First-principles data

Sn₅Ge₂Si₃ [Imm2], -2.4% biaxial strain in (100), no Poisson relaxation by MACE-MPA-0 (machine-learned potential) -> energy relative to the unstrained structure 14.07 meV atom⁻¹, average in-plane normal stress (+ tensile, − compressive) -3.633 GPa
Co4HfNbSi4 [Cmmm] by HSE06 hybrid DFT -> bulk elastic modulus 221 GPa
fluorite CdF2 [Fm-3m], -2.25% uniaxial strain along [111] by r2SCAN meta-GGA -> atomic volume 13.1 Å³ per atom [measured: unstrained CdF2 (Fm-3m): volume = 13.03 Å³/atom (diffraction)]
SrCd₂O₃ [P3̄m1] by r2SCAN meta-GGA -> wavenumber of the lowest-lying optical phonon at the Brillouin zone centre (negative if imaginary) 89.91 1/cm, average κL at 300 K 5.570 W/m-K, κL (⊥ c, 300 K) 5.598 W/m-K, c-axis lattice thermal conductivity at 300 K 5.513 W/m-K, mean κ_lat of the monoisotopic crystal at T = 300 K 5.618 W/m-K
Mg₃Au₂Ag₃ [P6̄2m] by SevenNet-0 (machine-learned potential) -> ΔHf -0.35 eV per atom
Ba₃NF₃ [P2₁/m] by DFT (PBEsol) -> isotropic aggregate VS 2.003 km/s, Debye temperature derived from elastic moduli 237.3 K
YGa₄N₅ [I4/m], lattice parameters set to ScGa₄N₅ values by DFT (PBEsol) (remark: without LO-TO splitting) -> highest phonon wavenumber at q = 0 (without LO–TO splitting) 710 1/cm
Ag₂CoSn [P6₃/mmc] by mTASK (remark: doubtful) -> magnetic moment 0.40 Bohr magnetons per atom
AgZr₂Al [P4/mmm] by EAM (force field) -> Voigt–Reuss–Hill shear modulus 20.66 GPa, E_VRH 57.89 GPa, second-order elastic constant C11 152.9 GPa, second-order elastic constant C12 66.63 GPa, second-order elastic constant C13 87.98 GPa, second-order elastic constant C33 101.2 GPa
SrHfF₆ [Fm3̄m] by DFT (PBEsol) -> me* 0.65 m_e
Zr₂SnS₆ [C2/m], lattice parameters set to Zr₂TiS₆ values by rVV10 -> wavenumber of the lowest-lying optical phonon at the Brillouin zone centre (negative if imaginary) 50.17 1/cm
LuTiGe [P4/nmm] by r2SCAN+SOC -> average DOS within approximately ±0.2 eV of the Fermi level 0.722 states/eV per atom
ZrRuRhGa [F-43m] by DFT-LDA -> atomic volume 14.9 Å³ per atom
Ag₄TiTe₃S [Cm] by HSE06 hybrid DFT -> computed band gap 1.63 eV
AuGaO₂ [R3̄m], 5 GPa by DFT (PBEsol) -> average DOS within approximately ±0.2 eV of the Fermi level 0.068 states/eV per atom
Cu₂Al [Cmcm] by DFT (PBEsol) -> electron-phonon coupling parameter 0.258, electron mean free path at 300 K 18.57 nm